Simulation summary

thortveitite-type indium germanate (C2/m, No. 12) was studied in HISS, where its theoretical largest gap near EF equals 5.123 eV and its theoretical E_LUMO − E_HOMO equals 5.123 eV. In the lab, it shows a band gap of 4.43 eV.

A C-for-N substitution (CN) in H₄MnAs₃NS₆ (R3, No. 146) (sublattice concentration 1/4) was studied in DFT (LDA), where its theoretical largest gap near EF equals 0.949 eV and its theoretical E_LUMO − E_HOMO equals 0.000 eV. In experiments on undoped H4MnAs3NS6 (R3), the band gap is 2.08 eV (optical absorption edge).

KTl₂TaSe₄ (I4̄2m, No. 121) was studied in hybrid DFT (HSE06), where its theoretical largest gap near EF equals 2.923 eV and its theoretical E_LUMO − E_HOMO equals 2.923 eV.

A neutral native O interstitial (Oᵢ) in sodium aurate (Cmcm, No. 63) (48-atom host supercell) was studied in evGW0@r2SCAN, where its theoretical largest gap near EF equals 3.582 eV and its theoretical E_LUMO − E_HOMO equals 3.582 eV.

I substituting for Se (next to 6 Pb) in MgPb2Se3 (P-3m1) (1 in 12) was studied in DFT (LDA), where its theoretical largest gap near EF equals 0.295 eV and its theoretical E_LUMO − E_HOMO equals 0.000 eV.

Within hybrid DFT (HSE06), Cs₆Ca₆SeI₁₇ (Cm, No. 8) is found to have a theoretical largest gap near EF of 2.738 eV, a theoretical E_LUMO − E_HOMO of 1.797 eV and a largest atomic spin magnetic moment of 0.727 μB.

Within hybrid DFT (HSE06), a neutral As-on-Ga antisite (next to 2 As and 2 Sb) in Ga2Al6As5Sb3 (Cm) (32-atom cell) (remark: doubtful) is found to have a theoretical largest gap near EF of 0.251 eV.

A neutral Cs vacancy (VCs) in Cs₂MgCrH₆ (P3̄m1, No. 164) (30-atom host supercell) was studied in hybrid DFT (HSE06), where its theoretical largest gap near EF equals 2.629 eV, its theoretical E_LUMO − E_HOMO equals 0.000 eV, its net spin magnetic moment per cell equals 7 μB and its largest atomic spin magnetic moment equals 2.405 μB.

AgInSSe (I2₁2₁2₁, No. 24) was studied in hybrid DFT (HSE06), where its theoretical largest gap near EF equals 1.220 eV and its theoretical E_LUMO − E_HOMO equals 1.220 eV.

An Au-for-Cd substitution (AuCd) (site 1 of 2) in CdHgSSe (Pm, No. 6) (sublattice concentration 1/8) was studied in hybrid DFT (HSE06), where its theoretical largest gap near EF equals 0.772 eV and its theoretical E_LUMO − E_HOMO equals 0.000 eV.

Within CAM-B3LYP, CdZn₃Te₄ (Pmm2, No. 25) is found to have a theoretical largest gap near EF of 4.492 eV and a theoretical E_LUMO − E_HOMO of 4.492 eV.

Within evGW0@r2SCAN, neutral S on the Pt site (SPt) in ZrPtSSe₃ (Pm, No. 6) (24-atom host supercell) is found to have a theoretical largest gap near EF of 1.072 eV and a theoretical E_LUMO − E_HOMO of 1.072 eV.

CsLaIn₂Br₆ (R3, No. 146) was studied in hybrid DFT (HSE06), where its theoretical largest gap near EF equals 3.612 eV and its theoretical E_LUMO − E_HOMO equals 3.612 eV.

A F-for-O substitution (FO) (site 4 of 8) in LaAlTa₂O₈ (Cm, No. 8) (F doping level: 6.25%) was studied in hybrid DFT (HSE06), where its theoretical largest gap near EF equals 4.649 eV and its theoretical E_LUMO − E_HOMO equals 0.000 eV.

Within r2SCANh, Ag₂In₂SeTe₃ (C2, No. 5) is found to have a theoretical largest gap near EF of 1.054 eV and a theoretical E_LUMO − E_HOMO of 1.054 eV.

SrBe2PAs (I4mm) was studied in PBEsol+D3(BJ), where its theoretical largest gap near EF equals 0.584 eV and its theoretical E_LUMO − E_HOMO equals 0.584 eV.